Calculated properties

γ-tellurium dioxide, +2.25% shear strain between [010] and [100]; DD-r2SCANH; calculated energy band gap 5.0 eV; vs lab value: unstrained TeO2 (P41212): band gap 3.58 eV (powder, 295 K, diffuse reflectance)
β-MgMoO4 [C2/m], -1.5% biaxial strain in the (001) plane; HSE06 hybrid DFT; lattice parameter along the a axis 10.14 Å; cell length b 9.159 Å; c lattice constant 7.090 Å; mass per unit volume 3.879 g/cc; mean NN distance 1.796 Å; shortest Mg–neighbor distance in the first coordination shell 2.014 Å
tetragonal ZrSiS (zirconium silicon sulfide) [P4/nmm, No. 129], -2% biaxial strain in the (110) plane; DFT (PBEsol); mean atomic volume 16 Å³ per atom; vs lab value: unstrained ZrSiS (P4/nmm): volume 16.86 Å³/atom (diffraction)
stannite copper zinc germanium sulfide; HSE06 hybrid DFT (remark: doubtful: it includes the strain energy of another functional's geometry); total-energy difference E − E(ordered I-4) 4.192 meV per atom
rhombohedral Ge (germanium) [R-3m, No. 166]; vdW-DF3-opt2; density of states N(E) averaged over approximately E_F ± 0.2 eV 0.485 states/eV per atom; mean carrier speed at the Fermi energy 13.94 10⁵ m/s
monoclinic Ag2 Mn1 Sb2 Se6 [C2/m, No. 12]; DFT-LDA (remark: doubtful: it includes the strain energy of another functional's geometry); ΔE_f -0.1 eV atom⁻¹
orthorhombic Al1 Ru1 Ti1 [Amm2, No. 38], +3% uniaxial strain along [001], other dimensions held; r2SCAN meta-GGA; density of states N(E) averaged over approximately E_F ± 0.4 eV 0.918 states/eV per atom; strain energy per atom 9.968 meV per atom; axial stress under uniaxial loading (tensile positive) 7.202 GPa
triclinic Al2 As2 Ga3 In1 Sb4 [P1, No. 1], -1% uniaxial strain along [010]; MACE-MPA-0 (machine-learned potential); mean atomic volume 28 Å³ per atom
orthorhombic Co1 Fe1 Ni14 [Amm2, No. 38]; DFT (PBEsol); calculated energy band gap 0.0 eV
trigonal Mo1 Re1 S6 Ti1 [P3m1, No. 156], at 2 GPa; r2SCAN+rVV10; mean atomic volume 17 Å³ per atom
trigonal Ge1 Sb4 Se7 [P-3m1, No. 164], +1.5% uniaxial strain along [1-100]; rev-vdW-DF2; strain energy per atom 1.244 meV per atom; axial stress under uniaxial loading (tensile positive) 1.034 GPa
monoclinic Mo4 Nb1 Ta2 W2 [C2/m, No. 12]; PET-OMAD-S (machine-learned potential); ΔE_f -0.1 eV atom⁻¹
CrHfF6 [I4/mmm], at 9 GPa; PBEsol+DMFT; largest persistent d-electron local moment in the paramagnet 3.911 μB; maximum instantaneous local moment of a d shell 3.933 μB
YSc2Pd3 [P4/mmm], at 10 GPa; r2SCAN meta-GGA; density of states N(E) averaged over approximately E_F ± 0.2 eV 0.585 states/eV per atom
trigonal F6 Li1 Na1 Ti1 [P312, No. 149]; r2SCAN meta-GGA; mean atomic volume 11 Å³ per atom
rhombohedral Pb1 S4 Sn1 Zn2 [R3m, No. 160]; HSE06 hybrid DFT; density of states N(E) averaged over approximately E_F ± 0.2 eV 0.022 states/eV per atom
hexagonal In1 S2 Sc1 [P63/mmc, No. 194]; PET-OMAD-S (machine-learned potential) (remark: without LO-TO splitting); highest Γ-point phonon frequency 352 cm^-1
LiBi [R-3m]; DFT-LDA; mean atomic volume 23 Å³ per atom
MgVO3 [Cmcm], +2.4% biaxial strain in the (100) plane; r2SCAN meta-GGA; mean atomic volume 14 Å³ per atom; vs lab value: unstrained MgVO3 (Cmmm): volume 13.88 Å³/atom (diffraction)
trigonal Cl6 Mg1 Ti1 [P3, No. 143]; HISS (remark: doubtful: it includes the strain energy of another functional's geometry); total-energy difference E − E(ordered R-3) 24.46 meV per atom
trigonal Bi1 Ga1 Ge1 Se1 [P3m1, No. 156], on the lattice of GeGaSbSe; rev-vdW-DF2; stiffness matrix element C44 17.29 GPa; VRH Poisson's ratio 0.303
ZnSiO3 [Ibam], -1% uniaxial strain along [001]; DD-r2SCANH; calculated energy band gap 7.8 eV
orthorhombic Mn1 Sc2 Zn1 [Cmmm, No. 65], spins parallel; WC; magnetization M 0.4 Bohr magnetons per atom
NaMg2InSe4 [Ama2]; DFT (PBEsol); ΔE_f -1.0 eV atom⁻¹